Computed values

crystal; space group; case; functional; remark; result; measured
BaYPt2; P4/mmm; on the lattice of CaYPt2; r²SCAN; -; "resistivity times mean free path, ρλ (in the basal plane) 11.87 10⁻¹⁶ Ω m²; resistivity times mean free path, ρλ (along c) 24.88 10⁻¹⁶ Ω m²"; -
ScInAl2N4; P2/m; at 4 GPa; WC; -; volume 9.9 Å³/atom; -
Y4Zr4PbSb3; I4mm; -; HSE12s; -; calculated band gap 0.00 eV; -
YNi3Al4; Im-3m; -; HSE; -; density of states within about 0.4 eV of the Fermi level 0.585 states/eV per atom; -
YZr2Ni; P4mm; -; HISS+SOC; -; calculated band gap 0.00 eV; -
nickel(II) telluride (NiTe); R-3m; +2% uniaxial strain along [1-100]; HSE06+D3(BJ); -; "density of states within about 0.2 eV of the Fermi level 0.471 states/eV per atom; mean Fermi velocity 7.260 10⁵ m/s; energy relative to the unstrained cell 0.472 meV/atom; uniaxial stress, positive in tension 0.698 GPa"; -
TiW3CN3; P-6m2; -; BEEF-vdW; -; energy of formation -0.59 eV/atom; -
V2Mn; I4/mmm; -1% biaxial strain in the (110) plane; GGA-PBEsol; without LO-TO splitting; top optical phonon 368 cm-1; -
Ge3Sn5; P-43m; -; HSE; -; density of states within about 0.2 eV of the Fermi level 0.013 states/eV per atom; -
Cs2TeCl4I2; I4/m; -; GGA-PBEsol; -; mean electron mass 0.36 m_e; -
AcF2I; P-3m1; -2.4% uniaxial strain along [1-100], other dimensions held; rVV10; -; lowest optical phonon at the zone centre (negative if imaginary) 35.50 cm⁻¹; -
Nb2PtAl3; Cmmm; -; r²SCAN; -; longest distance from Pt to its first shell of neighbours 2.964 Å; -
HfTi2O; Cmmm; -; OFR2; -; "density of states within about 0.2 eV of the Fermi level 0.489 states/eV per atom; mean Fermi velocity 3.455 10⁵ m/s"; -
wurtzite zinc telluride; P6_3mc; +3.38% shear strain between [0001] and [1-100]; BEEF-vdW; -; "energy relative to the unstrained cell 1.864 meV/atom; shear stress 0.580 GPa"; -
Ba3P2O8; R-3m; -; AM05; -; volume 14.6 Å³/atom; volume 14.64 Å³/atom (diffraction)
TiNbGe4; F222; -; PET-OMAD-S (machine-learned potential); -; bulk modulus 131 GPa; -
BaSr5Se2Te4; C2/m; -; HSE; -; calculated band gap 2.45 eV; -
RePd8; I4/mmm; -; MACE-MPA-0 (machine-learned potential); -; "elastic constant C44 99.15 GPa; Poisson's ratio (Hill average) 0.326; longitudinal speed of sound in a polycrystal 4.731 km/s; transverse speed of sound in a polycrystal 2.404 km/s; elastic Debye temperature 323.6 K"; -
L12 PtPd3; -; -3% biaxial strain in the (001) plane, other dimensions held; r²SCAN; -; "mean distance to the nearest neighbour 2.683 Å; shortest distance from Pd to its first shell of neighbours 2.683 Å; longest distance from Pd to its first shell of neighbours 2.725 Å"; -
MoSe2; P63mc; -; rVV10; -; lowest optical phonon at the zone centre (negative if imaginary) 25.83 cm⁻¹; -
R-Nb2O5; C2/m; -3% uniaxial strain along [001]; r²SCAN; -; calculated smallest direct gap 3.187 eV; unstrained Nb2O5 (orthorhombic, Pbam): band gap 3.5 eV
SiO2; Ibam; -2.4% biaxial strain in the (010) plane; PET-OMat-S (machine-learned potential); -; volume 13.2 Å³/atom; unstrained SiO2 (P3221): volume 12.54 Å³/atom (diffraction)
Ba2IrCu; R3m; -1.5% biaxial strain in the (0001) plane; HSE; -; calculated band gap 0.00 eV; -
ZrMo3B4; Pmm2; -; PET-OMat-S (machine-learned potential); -; lowest optical phonon at the zone centre (negative if imaginary) 136.5 cm⁻¹; -